DFT-PBEsol gives rutile stannic oxide (biaxially strained by -1.6% in the (001) plane) a hole mass (harmonic mean over directions) of 1.381 m_e, a shear modulus (Hill average) of 87.28 GPa, a Young's modulus (Hill average) of 230.2 GPa, an elastic constant C11 of 248.6 GPa and an elastic constant C12 of 192.4 GPa. As measured, unstrained SnO2 (P42/mnm) has a shear modulus of 101.7 GPa, a Young's modulus of 233 GPa, a C11 of 261.7 GPa (single crystal) and a C12 of 177 GPa (single crystal, ultrasonic pulse superposition).

DFT-PBEsol gives beta-lithium antimonide (biaxially strained by -0.8% in the (001) plane) a hole mass (harmonic mean over directions) of 0.276 m_e, an energy relative to the unstrained cell of 0.283 meV/atom and a mean in-plane stress, positive in tension of -0.354 GPa.